Computed values

PdB2F8 (C2/m, No. 12)
functional: DFT-HSE06
remark: doubtful: a missing or small moment may come from starting with too little spin, or none
calculated minimum direct band gap: 2.572 eV

Ba3SrZn3Cl14 (P31m)
functional: DFT-HSE06
calculated minimum direct band gap: 5.495 eV

GeClBr (C2/m, No. 12), pressurized to 6 GPa
functional: DFT-HSE06
calculated minimum direct band gap: 2.785 eV

Li2TlAsS4 (I-42m, No. 121), (100) in-plane biaxial strain of +1.5%
functional: DFT-PBEsol
calculated minimum direct band gap: 1.348 eV

Pb3Zn2S2Te3 (Cm, No. 8)
functional: DFT-PBEsol
calculated minimum direct band gap: 0.675 eV

HfSn4S8Se2 (C2/m, No. 12), (001) in-plane biaxial strain of +1.5%
functional: rev-vdW-DF2
calculated minimum direct band gap: 0.865 eV

ZnS (P63mc), at 2.5 GPa
functional: DFT-PBEsol
calculated minimum direct band gap: 2.222 eV
experiment: ZnS (β, F-43m) at ambient pressure: band gap = 3.66 eV

YbCl2 (ytterbium dichloride) (Pnnm, No. 58)
functional: DFT-PBEsol
remark: 4f levels left out
calculated minimum direct band gap: 5.627 eV

ilmenite-type zinc tin trioxide, under +0.75% shear between [11-20] and [0001]
functional: DFT-PBEsol
calculated minimum direct band gap: 1.545 eV
experiment: unstrained ZnSnO3 (R-3): optical gap = 3.7 eV (at an unstated temperature, by optical absorption)

Mg2ZnGeO4 (C2/m, No. 12)
functional: DD-RSH-CAM
calculated minimum direct band gap: 4.290 eV
median of the optical transition energies: 8.756 eV

C17H22O5S (P1)
functional: HSE06+D3(BJ)
calculated minimum direct band gap: 4.503 eV

C6H9FO4 (P212121), at 6 GPa
functional: GW (G₀W₀@r2SCAN)
calculated minimum direct band gap: 7.558 eV

AgC2N3 (silver(I) dicyanamide) (Pnma, No. 62), (001) in-plane biaxial strain of -3%
functional: DFT-HSE06
calculated minimum direct band gap: 4.934 eV

CaC4O4 (calcium squarate) (I41/amd, No. 141), uniaxial strain ε = -1.6% along [100]
functional: DFT-HSE06
calculated minimum direct band gap: 5.542 eV
strain-induced change in total energy: 1.470 meV/atom
uniaxial tensile stress (negative in compression): -1.954 GPa

In7P3As3Sb (Imm2, No. 44), under +2.25% shear between [100] and [001]
functional: evGW@r2SCAN
calculated minimum direct band gap: 0.603 eV

SrCaNI (P-6m2)
functional: DD-PBE0
calculated minimum direct band gap: 3.356 eV

RbBrCl2 (R-3m, No. 166)
functional: RS-DDH
calculated minimum direct band gap: 5.311 eV

YTaO4 (yttrium orthotantalate) (P-4m2, No. 115), pressurized to 10 GPa
functional: HSE06@PBE
calculated minimum direct band gap: 4.855 eV
experiment: YTaO4 (C2/c) at ambient pressure: band gap = 5.0 eV (transmittance)

KLaTi2O6 (C2/m, No. 12)
functional: DFT-PBEsol
calculated minimum direct band gap: 3.471 eV

BaCu2Se2 (Pnma, No. 62), (001) in-plane biaxial strain of -1.2%
functional: GW (G₀W₀@HSE06)
calculated minimum direct band gap: 1.629 eV
experiment: unstrained BaCu2Se2 (Pnma): band gap = 1.63 eV (diffuse reflectance)

gamma-lead tetragermanate
functional: r2SCAN+rVV10
calculated minimum direct band gap: 4.410 eV

Na5Co2S4Br (I4mm, No. 107)
functional: DFT-r2SCAN
calculated minimum direct band gap: 1.500 eV

Ca8BiPTe4Br2 (C222)
functional: CAM-B3LYP
calculated minimum direct band gap: 3.997 eV

C6H4BrNO (P21/c, No. 14)
functional: HSE06+D3
calculated minimum direct band gap: 4.207 eV